Computed values

LuIr (space group P63/mmc), +2.4% uniaxial strain along [0001], other dimensions held by HSE06 → calculated electronic band gap 0.00 eV
rhombohedral GeSbScSe$_4$ (space group R3m) by HLE17 → calculated electronic band gap 0.47 eV
orthorhombic AlAs$_2$B$_2$P (space group Imm2) by GW (G0W0@PBE) → calculated electronic band gap 1.23 eV
AlB4N5 (space group R3m), at 5 GPa by PBEsol → calculated electronic band gap 2.52 eV
Pb2SnSe3 (space group Immm) by MN15 → calculated electronic band gap 1.42 eV [experiment: Pb2SnSe3 (alloy, Fm-3m): band gap 0.1 eV (film, doped, 2 K, infrared Landau-level magneto-spectroscopy)]
SnBeSe2 (space group P63mc) by HSE06 → calculated electronic band gap 0.47 eV
monoclinic CaN$_2$Sb$_2$Sr (space group Pm) by optB86b-vdW → calculated electronic band gap 0.00 eV
L12 FePd$_3$ (space group Pm-3m), at 10 GPa by HSE06 → calculated electronic band gap 0.00 eV [experiment: FePd3 (Pm-3m) at ambient pressure: band gap 0 eV (a metal, no gap)]
tetragonal CuRh$_2$Zr (space group P4/mmm) by SCAN → calculated electronic band gap 0.00 eV
orthorhombic B$_2$Ta (space group Pmmn) by HSE06 → calculated electronic band gap 0.00 eV [experiment: B2Ta (phase not stated): band gap 0 eV (metallic, no gap)]
tetragonal Cu$_2$GaSbSe$_4$ (space group I-42m) by CAM-B3LYP → calculated electronic band gap 2.70 eV
orthorhombic AlInMg (space group Imma) by HSE06 → calculated electronic band gap 0.00 eV
BaScP (space group P4/nmm) by r2SCAN → calculated electronic band gap 0.00 eV
monoclinic CdHgMgSe$_4$Zn (space group Pm) by HSE06 → calculated electronic band gap 1.57 eV
YbRu2Si2 (space group I4/mmm) by HSE06 → calculated electronic band gap 0.00 eV
cubic Cs$_2$H$_6$InNa (space group Fm-3m), at 3 GPa by TPSSh → calculated electronic band gap 2.46 eV
tetragonal IrRhTi$_4$ (space group P4/mmm) by HISS → calculated electronic band gap 0.00 eV
tetragonal CaIn$_2$Te$_4$ (space group I4/m) by WC → calculated electronic band gap 1.14 eV
orthorhombic C$_4$Si$_3$Ti (space group Amm2), uniaxial strain ∥ [010]: +1.5% by HSE06 → calculated electronic band gap 2.37 eV
tetragonal CdHg$_2$Se$_5$Zn$_2$ (space group I-4m2), at the lattice parameters of MgHg$_2$Zn$_2$Se$_5$ by HSE06 → calculated electronic band gap 1.04 eV
tetragonal Co$_4$MoTi$_6$W (space group I4/mmm) by LDA → calculated electronic band gap 0.00 eV
triclinic AuCaF$_5$ (space group P-1), under biaxial strain of -0.5% in the (001) plane by r2SCAN → calculated electronic band gap 2.98 eV
cubic Al$_4$ScY (space group F-43m) by N12 → calculated electronic band gap 0.00 eV
Zr8SnGe3 (space group I4mm) by HSE06 → calculated electronic band gap 0.00 eV